Calculated properties

Q: What does DFT-r2SCAN give for Zr substituting for Sc in Sc2Si3 [Fdd2] (1 in 12)?
A: The ΔE_sub is -0.13 eV.

When RbIO3 (R3m) is measured, the band gap is 4.0 eV (powder).
Task: estimate the HISS+SOC result for RbIO₃ [Pmn2₁].
Answer: calculated electronic band gap 4.59 eV